Computed values

RuTiCN (P63mc), at 2 GPa by WC → calculated band gap 0.00 eV
rock-salt NbC (Fm-3m, #225) by SCAN → volume 11.2 Å³/atom; vs measured: volume = 11.16 Å³/atom (diffraction)